Calculated properties

compound, space group, functional, remark, formation energy [eV per atom], measured
B19 AuCd, Pmma, PBEsol+D3(BJ), -, -0.19, AuCd (Pm-3m): formation enthalpy = -0.196 eV/atom
tetragonal Ag2CuPS4, "I-4, no. 82", HSE06, doubtful: it includes the strain energy of another functional's geometry, -0.31, -
cubic Ag6InSn, "Fm-3m, no. 225", GAM, -, -0.04, -
Cs2Na2Mg4SbAs3, I4mm, optPBE-vdW, -, -0.66, -